Simulation summary

At the r2SCAN+rVV10 level, Fe substituting for Al (next to 2 As and 2 P) in In6Al2P5As3 [P1] (1 in 4) shows a computed widest gap near the Fermi level of 0.395 eV and a computed gap between filled and empty levels of 0.395 eV. At the HSE06 level, neutral antisite Se on the Cd sublattice (site 2 of 3) in Cd₃Zn₂Se₄Te [Cm] (30-atom simulation cell) shows a computed widest gap near the Fermi level of 1.034 eV and a computed gap between filled and empty levels of 1.034 eV. According to r2SCAN, CsC₂N₂I₃ [Pmmn] has a computed widest gap near the Fermi level of 3.642 eV and a computed gap between filled and empty levels of 3.642 eV. According to TASK, a neutral N vacancy (5-fold site) in LaTaN₂O [Pmc2₁] (40-atom simulation cell) has a computed widest gap near the Fermi level of 0.873 eV and a computed gap between filled and empty levels of 0.000 eV. Experimentally, undoped LaTaN2O (C2/m) has a band gap of 1.99 eV (powder, diffuse reflectance). At the B1WC level, a neutral Se vacancy (site 1 of 5) in In₃Ga₅Se₅S₃ [P3m1] (64-atom simulation cell) shows a computed widest gap near the Fermi level of 0.838 eV and a computed gap between filled and empty levels of 0.838 eV. At the GAM level, H substituting for O (next to 1 Au and 2 Mn) in MnAuO3 [P-1] (1 in 18) (remark: not the ground state) shows a computed widest gap near the Fermi level of 0.210 eV and a computed gap between filled and empty levels of 0.210 eV. At the HSE12s level, Y₃Sc₂In₂N₇ [R3m] shows a computed widest gap near the Fermi level of 1.988 eV and a computed gap between filled and empty levels of 1.988 eV. At the HISS level, Al₂O₃ [P2₁/c] shows a computed widest gap near the Fermi level of 7.513 eV and a computed gap between filled and empty levels of 7.513 eV. In the lab, Al2O3 (R-3c) shows a band gap of 8.8 eV.